Simulation summary

## monoclinic CaO₆I₂ (space group C2/c, monoclinic)
GGA-PBEsol results
static dielectric constant ε_0: 19.7

## rhombohedral BaZnC₂O₆ (space group R3̄m, rhombohedral)
HSE06 hybrid DFT results
remark: doubtful: it includes the strain energy of another functional's geometry
enthalpy of formation: -1.92 eV atom⁻¹

## orthorhombic NbC (space group Immm, orthorhombic), constrained to the NbB lattice
GGA-PBEsol results
compression modulus: 290 GPa
lab value: unstrained NbC (Fm-3m): bulk modulus 300 GPa (room-temperature experiment of Brown et al. 1966)

## trigonal YSc₂S₃ (space group P3̄m1, trigonal), -1% uniaxial deformation along [112̄0]
mTASK results
calculated VBM–CBM gap: 0.00 eV

## Ti5Mo (space group P6/mmm)
DFT-LDA results
calculated VBM–CBM gap: 0.00 eV

## cubic TaCo₂ (space group Fd3̄m, cubic), -0.75% (001) biaxial strain
PET-OMat-S (machine-learned potential) results
elastic strain energy: 1.629 meV per atom
average in-plane stress (tensile positive): -2.795 GPa

## rhombohedral GaCoF₆ (space group R3̄, rhombohedral)
CHGNet 0.3.0 (machine-learned potential) results
average volume per atom: 12.4 Å³/atom

## hexagonal LaNiSn (space group P6₃/mmc, hexagonal)
PET-OMat-S (machine-learned potential) results
Hill-averaged shear modulus G_H: 10.47 GPa
Hill Young's modulus E_H: 29.78 GPa
second-order elastic constant C11: 95.65 GPa
second-order elastic constant C12: 88.74 GPa
second-order elastic constant C13: 58.21 GPa
second-order elastic constant C33: 55.21 GPa

## Rh2CoGe (space group I4/mmm)
GGA-PBEsol results
magnetization M: 0.53 Bohr magnetons per atom

## hexagonal U₂Hf (space group P6/mmm, hexagonal)
PET-OMat-S (machine-learned potential) results
second-order elastic constant C44: 92.99 GPa
Voigt-Reuss-Hill Poisson ratio ν_VRH: 0.182
longitudinal sound speed in the polycrystalline material: 3.392 km s⁻¹
shear sound speed (polycrystalline): 2.115 km s⁻¹
elastic-constant Debye temperature T_D: 252.6 K

## hcp Ni (space group P6₃/mmc, hexagonal), +3% uniaxial deformation along [0001]
MEAM (force field) results
elastic strain energy: 9.679 meV per atom
uniaxial stress (+ tensile, − compressive): 9.295 GPa

## orthorhombic SO₂ (space group Aea2, orthorhombic), at a pressure of 2 GPa
G0W0+BSE results
lowest direct exciton binding energy: 3.279 eV
lowest dipole-allowed exciton energy: 3.623 eV
BSE refractive index at 589 nm: 1.636
lab value: SO2 (Aea2): refractive index 1.48 (film, at 670 nm, 85 K, two-angle laser interferometry)